formula & symmetry & case & theory & remark & result & measured \\
\hline
TaMo3SSe7 & Pm & - & GFN1-xTB (tight binding) & - & V/N 19.2 Å^3/atom & - \\
Th4N2Bi2SO & C222 & - & DFT (PBEsol) & - & V/N 22.7 Å^3/atom & - \\
Ga3Al3P4N2 & P3m1 & - & PET-OMAD-S (machine-learned potential) & - & V/N 16.8 Å^3/atom & - \\
N & C2221 & at 0.5 GPa & r²SCAN+D3(BJ) & - & V/N 17.9 Å^3/atom & - \\
LiCdBN2 & I-4m2 & constrained to the LiMgBN2 lattice & PET-OMAD-S (machine-learned potential) & - & c11 123.0 GPa; c12 158.2 GPa; c13 150.7 GPa; c33 194.2 GPa; c44 -19.38 GPa & - \\
C8H10N2 & P21/c & at 4 GPa & evGW@r²SCAN & - & theoretical band gap 9.64 eV & - \\
LuNb2Al4 & I4/mmm & - & r2SCAN meta-GGA & - & V/N 18.1 Å^3/atom & - \\
Na2AlH5 & P4/mmm & +1.2% biaxial strain in the (110) plane & r²SCAN+rVV10 & - & V/N 11.9 Å^3/atom & - \\
Y2TiAu6 & P6/mmm & - & DFT-LDA & - & largest on-site spin moment 0.001 μ_B & - \\
ZrSiS4 & I41/a & - & SevenNet-l3i5 (machine-learned potential) & - & V/N 19.3 Å^3/atom & - \\
Sr2TeBr2 & R-3m & - & vdW-DF-cx & without LO-TO splitting & highest Γ-point phonon frequency 165 cm⁻¹ & - \\
BaMn2As2 & I4/mmm & under biaxial strain of +2% in the (100) plane & DFT (PBEsol) & - & electronic DOS in a window of about ±0.2 eV centered on the Fermi energy 0.190 states/eV per atom; largest on-site spin moment 3.273 μ_B; elastic strain energy 5.638 meV per atom; mean in-plane stress σ∥ (positive = tensile) 2.187 GPa & unstrained BaMn2As2 (ThCr2Si2 type, I4/mmm): ordered moment 3.9 μB (for Mn) \\
CsAuZnSe2 & Cmme & - & DFT (PBEsol) & - & E_form -0.72 eV/atom & - \\
CuScSe2 & P3m1 & - & DFT (PBEsol) & - & c13 53.73 GPa; c33 127.5 GPa; c44 25.41 GPa; Poisson's ratio νH in the Hill approximation 0.328; longitudinal wave velocity of the polycrystalline aggregate 4.724 km/s; aggregate shear-wave velocity VS 2.391 km/s & - \\
YZnSn2 & P4/nmm & - & DFT-LDA & - & electronic DOS in a window of about ±0.2 eV centered on the Fermi energy 0.419 states/eV per atom & - \\
CsCrO2 & Fd-3m & - & DFT (PBEsol) & - & lowest ω_opt(Γ) (< 0 if imaginary) -149.2 cm⁻¹ & - \\
SrCa2PbTe4 & P2/m & - & r2SCAN meta-GGA & doubtful & hole effective mass mh* harmonically averaged over directions 0.692 m_0 & - \\
Ca2HgO2Br2 & C2/m & - & MS2 & - & average electron effective mass 0.53 m_0 & - \\
AgPAsN & C2 & ordering with C2 symmetry, 50% of pairs unlike & DFT-LDA & doubtful: it includes the strain energy of another functional's geometry & ΔE vs. I212121 order 87.00 meV per atom & - \\
Li2CaAg2Bi2 & R-3m & - & PET-OMAD-S (machine-learned potential) & - & V/N 22.4 Å^3/atom & - \\
C4H10Cl2N10Zn & C2/c & under 8 GPa pressure & r²SCAN+rVV10 & - & lattice constant a 11.99 Å; length of lattice vector b 8.694 Å; c 10.13 Å; mass density 2.429 g/cm³; mean nearest-neighbour (NN) spacing 1.240 Å; shortest Zn–neighbor distance in the first coordination shell 1.957 Å & C4H10Cl2N10Zn (C2/c): a = 13.358, b = 9.694, c = 10.999 Å (single crystal, 120 K, single-crystal X-ray diffraction, on the paper's own axes) \\
Mn2ZrCSi & Cmcm & no spin & mTASK & - & electronic DOS in a window of about ±0.4 eV centered on the Fermi energy 0.715 states/eV per atom & - \\
ordered NbS1.5Te0.5 & - & free-standing 2D crystal & r2SCAN meta-GGA & - & mean nearest-neighbour (NN) spacing 2.525 Å; z_max − z_min of the atomic positions 3.497 Å; lattice constant a 3.438 Å; length of lattice vector b 5.950 Å; mean Nb-site bond distance (CN = 6) 2.563 Å & - \\
Ca2AgBiSe4 & P2/m & - & AM05 & - & V/N 25.4 Å^3/atom & - \\
ordered In0.4Ga0.6P0.8Sb0.2 & Cm & - & r2SCAN meta-GGA & - & average electron effective mass 0.09 m_0 & - \\
CS2 & P42/mnm & under 1 GPa pressure & MGGAC & doubtful & hole effective mass mh* harmonically averaged over directions 0.917 m_0 & - \\
AgHg2InSe2S2 & Cm & - & r2SCAN meta-GGA & - & ΔE vs. Fmm2 order -1.520 meV per atom & - \\
Mg2TaN3 & C2/c & +0.75% uniaxial strain along [010] & DFT (PBEsol) & - & hole effective mass mh* harmonically averaged over directions 0.589 m_0; elastic strain energy 0.207 meV per atom; uniaxial stress (tension positive) 0.800 GPa & - \\
LiAg6Al & P4/mmm & - & SevenNet-l3i5 (machine-learned potential) & without LO-TO splitting & highest Γ-point phonon frequency 321 cm⁻¹ & - \\
PF3 & Ama2 & at 4 GPa & rev-vdW-DF2 & doubtful & hole effective mass mh* harmonically averaged over directions 5.803 m_0 & - \\
C16H11BrO & P1 & - & TM & doubtful & average electron effective mass 5.74 m_0 & - \\
lithium niobate-type MgTiO3 & - & +2.25% [1-100] uniaxial strain & SevenNet-0 (machine-learned potential) & - & V/N 10.6 Å^3/atom & unstrained MgTiO3 (R-3): volume 10.25 Å³/atom (diffraction) \\